crystal & space group & system & theory & remark & result & observed \\
\hline
CdMgSSe & No. 160 & (11-20) face, thickness t = 4.2 Å & WC & doubtful: it includes the strain energy of another functional's geometry & E_surf 0.43 J/m² & - \\
Hf3Ge2 & P4/mbm & - & rev-vdW-DF2 & - & density of states within about 0.2 eV of the Fermi energy 0.682 states/eV per atom & - \\
TeMoO6 & P4mm & - & PBE & - & unit-cell parameter a 5.370 Å; c lattice constant 3.888 Å; density 4.733 g cm⁻³; nearest-neighbor distance averaged over all atoms 1.862 Å; average distance from Te to its 5 nearest neighbors 1.919 Å & - \\
zincblende indium phosphide & - & (110) face, thickness t = 4.2 Å & PBEsol & - & ionization potential (IP) 5.39 eV & ionisation energy 5.85 eV ((110) face, photoemission) \\
Ga6N5P & No. 8 & neutral gallium-site vacancy (site 2 of 6), cell size N_atoms = 24 & rSCAN & doubtful: the moment doesn't fit the electron count, so bands are partly filled on this k-mesh & net magnetic moment of the simulation cell (spin only) 2.125 μB; max. atomic spin moment ms 0.264 μB & - \\
BiGeSbSe4 & No. 160 & two-dimensional structure, 1L & rev-vdW-DF2 & - & formation energy from the elements -0.24 eV per atom & - \\
Se6Sn2Ta & No. 164 & antimony-on-tin substitution, site fraction 1/8 & PBE+D3(BJ) & - & unit-cell parameter a 3.710 Å; c lattice constant 18.24 Å; mean dopant–neighbour distance over the 6 closest atoms 2.739 Å; ΔV_atom/V_atom 0.237 % & - \\
cubic perovskite potassium nickel trifluoride & - & gold-on-nickel substitution, site fraction 1/6 & LDA+U & - & computed maximum bandgap in the neighbourhood of the Fermi energy 1.686 eV; computed energy gap between occupied and unoccupied states 0.032 eV & undoped KNiF3 (cubic perovskite, Pm-3m): band gap 6.2 eV (approximate value) \\